hcp Co (space group P63/mmc) | LAK | atomic volume 11 Å³/atom; vs observed: volume 11.08 Å³/atom (diffraction)